DFT results

GGA-PBEsol gives cubic SrTl₃ (Pm3̄m, cubic) a volume per atom of 28.9 Å³ per atom.
PET-OMAD-S (machine-learned potential) gives tetragonal NbRh (P4/mmm, tetragonal) a volume per atom of 15.3 Å³ per atom. Experimentally, NbRh (P4/mmm) has a volume of 15.38 Å³/atom (diffraction).
r²SCAN predicts that NbMoN2 (P63/mmc) has a volume per atom of 10.4 Å³ per atom.
GGA-PBEsol predicts that orthorhombic Se₂TeZn₃ (I2₁2₁2₁, orthorhombic) has a volume per atom of 21.7 Å³ per atom.
PET-OMat-S (machine-learned potential) predicts that tetragonal Al₃Co₄Ta (I4/mmm, tetragonal) has a volume per atom of 12.4 Å³ per atom.
r²SCAN predicts that orthorhombic Ge₂LaPt (Cmcm, orthorhombic) has a volume per atom of 21.2 Å³ per atom.
SevenNet-l3i5 (machine-learned potential) predicts that monoclinic Al₄Co₂Pt (C2/m, monoclinic) has a volume per atom of 13.7 Å³ per atom.
r²SCAN gives tetragonal ordered Mg₀.₅Zn₀.₅Rh₂Ga (P4/mmm, tetragonal) a volume per atom of 13.7 Å³ per atom.
BEEF-vdW predicts that NbWSe4 (Pmma) has a volume per atom of 22.8 Å³ per atom.
GGA-PBEsol predicts that monoclinic Au₂MgS₃SeSi (Cm, monoclinic) has a volume per atom of 21.2 Å³ per atom.
r²SCAN gives tetragonal AgCrTi₂ (P4/mmm, tetragonal) a volume per atom of 15.4 Å³ per atom.
GGA-PBEsol predicts that triclinic As₄CoP₄Rh₃ (P1, triclinic) has a volume per atom of 15.5 Å³ per atom.
r²SCAN+D3(BJ)-ATM predicts that orthorhombic CuO₂Sr (Cmcm, orthorhombic) has a volume per atom of 14.1 Å³ per atom.
GGA-PBEsol gives triclinic Co₄Ir₃ (P1̄, triclinic) a volume per atom of 11.9 Å³ per atom.
HSE gives monoclinic Ga₂InP₃ (C2, monoclinic) a volume per atom of 22.0 Å³ per atom.
HSE predicts that orthorhombic Co₅Ge₄HfPd (Amm2, orthorhombic) has a volume per atom of 13.0 Å³ per atom.